Simulation summary

monoclinic Fe1 Hg1 O1 in C2/m, no spin | vdW-DF-C09 (remark: doubtful: it includes the strain energy of another functional's geometry) | E − EFM (reference started ferromagnetic) 310.5 meV per Fe atom
TaMoIr2Co4 in Cmmm | PET-OMat-S (machine-learned potential) | lowest zone-center optical phonon frequency (negative if imaginary) 111.7 cm^-1
orthorhombic Al2 Cu1 Ir1 in Cmme, -0.8% uniaxial strain along [010] | DFT-LDA | near-Fermi-level density of states (DOS, window half-width ≈ 0.2 eV) 0.086 states/eV per atom
Y3Ta2N5O2 in I4/mmm | rMS-RPBEl | calculated smallest direct gap 0.565 eV
LaRuSbO6 in P312 | CHGNet 0.3.0 (machine-learned potential) | shear modulus (VRH average) 31.40 GPa | E_VRH 86.73 GPa | C11 201.7 GPa | C12 132.3 GPa | C13 97.25 GPa | C33 117.0 GPa
Co2Ru2Ni3 in R3m | DFT (PBEsol) | formation energy 0.13 eV per atom
monoclinic ordered In1.75Ga0.25AsBi in Pm, -0.5% uniaxial strain along [010] | r2SCAN meta-GGA | volume 32.4 Å³/atom
orthorhombic ordered MgMo0.75W0.25N2 in Imm2, -2% biaxial strain in the (001) plane | DFT (PBEsol) | hole effective mass (harmonic mean over directions) 0.367 m₀ | E_strained − E_unstrained 15.18 meV/atom | direction-averaged in-plane stress σip (positive for tension) -12.90 GPa
triclinic C18H12N6NiS4 in P-1, at 3 GPa | rVV10 (remark: doubtful: the cell isn't fully relaxed) | lowest zone-center optical phonon frequency (negative if imaginary) 51.88 cm^-1
bcc Co | r²SCAN-L | volume 10.9 Å³/atom; vs expt.: Co (Fm-3m): volume 11.13 Å³/atom (291 K, diffraction)
orthorhombic Bi1 Cl3 in Pmmn | DSH | energy at which optical absorption first reaches 10 per micrometre 5.681 eV | reflectance at 589 nm 12.02 % | n(589 nm) 2.062 | imaginary part of the refractive index at 589 nm 0.000 | n(193 nm) 2.905 | imaginary part of the refractive index at 193 nm 1.016
Bi2WO6 in C2/m, -3% biaxial strain in the (100) plane, other dimensions held | PET-OMAD-S (machine-learned potential) | E_strained − E_unstrained 27.27 meV/atom | direction-averaged in-plane stress σip (positive for tension) -11.29 GPa
tetragonal Cr1 Ir6 V1 in P4/mmm | EV93 | reflectance at 589 nm 67.12 % | n(589 nm) 4.628 | imaginary part of the refractive index at 589 nm 4.962 | n(193 nm) 0.998 | imaginary part of the refractive index at 193 nm 2.160
tetragonal ordered Mg0.5Zn0.5Se in I-42d | DFT-LDA | volume 23.4 Å³/atom
orthorhombic Nb1 Si1 V2 in Ama2 | r²SCAN+SOC | near-Fermi-level density of states (DOS, window half-width ≈ 0.2 eV) 1.237 states/eV per atom
trigonal Mn1 O2 Pb2 S1 Se1 Zn1 in P3m1 | SOGGA | largest local magnetic moment (spin contribution) 4.271 Bohr magnetons
trigonal C4 Si2 Ta1 W1 in P3m1 | PET-OMAD-S (machine-learned potential) | bulk elastic modulus 220 GPa
monoclinic LiH4PCO3 in P2_1/c, +2.4% uniaxial strain along [010] | r²SCAN+D3(BJ) | calculated band-gap energy 6.45 eV
cubic Li3 N1 in Pm-3m | HSE06 hybrid DFT | calculated band-gap energy 1.74 eV; vs expt.: Li3 N1 (P6/mmm): band gap 2.2 eV (300 K)
monoclinic K4 O4 Ru1 in C2/m | DFT (PBEsol) | largest local magnetic moment (spin contribution) 1.239 Bohr magnetons
orthorhombic Co1 Cu1 in Amm2 | DFT (PBEsol) | formation energy 0.11 eV per atom
rhombohedral Rh4 Sc3 Zn1 in R-3m | DFT (PBEsol) | a 4.436 Å | lattice parameter c 21.69 Å | mass per unit volume 8.248 g/cc | mean nearest-neighbour (NN) spacing 2.655 Å
4H-GaSe, +2.4% uniaxial strain along [1-100] | r²SCAN+D3(BJ) | volume 24.8 Å³/atom; vs expt.: unstrained GaSe (P63mc): volume 24.41 Å³/atom (diffraction)
cubic Ga1 Sb1 in Pa-3, +1.6% biaxial strain in the (111) plane | r2SCAN meta-GGA | volume 27.1 Å³/atom
triclinic S1 Se1 in P1, at 3 GPa | rev-vdW-DF2 (remark: doubtful: it relaxed to a cell whose proportions differ from the given one's by over 8%) | volume 21.4 Å³/atom
ScAl4N5 in Immm | MACE-MPA-0 (machine-learned potential) | formation energy -1.32 eV per atom
monoclinic C12H12S4 in P2_1/c, at 2 GPa | r²SCANh | calculated smallest direct gap 2.003 eV
tetragonal Al4 Co5 Si1 in P4/mmm | PBEsol+SOC | near-Fermi-level density of states (DOS, window half-width ≈ 0.2 eV) 0.539 states/eV per atom | largest local magnetic moment (spin contribution) 0.467 Bohr magnetons | highest atom-resolved orbital moment mL in absolute value 0.013 Bohr magnetons
tetragonal Ti1 Zn3 Zr2 in P4/mmm | r2SCAN meta-GGA | a 3.246 Å | lattice parameter c 9.844 Å | mass per unit volume 6.828 g/cc | mean nearest-neighbour (NN) spacing 2.787 Å
orthorhombic Al6 Ta1 V1 in Amm2 | PET-OMAD-S (machine-learned potential) | volume 15.0 Å³/atom
monoclinic Al1 Lu2 O6 Sc1 in C2/m | MACE-MPA-0 (machine-learned potential) (remark: without LO-TO splitting) | highest phonon wavenumber at q = 0 (without LO–TO splitting) 691 cm^-1
Co4ZnIn3 in P4/mmm | r2SCAN meta-GGA | formation energy 0.22 eV per atom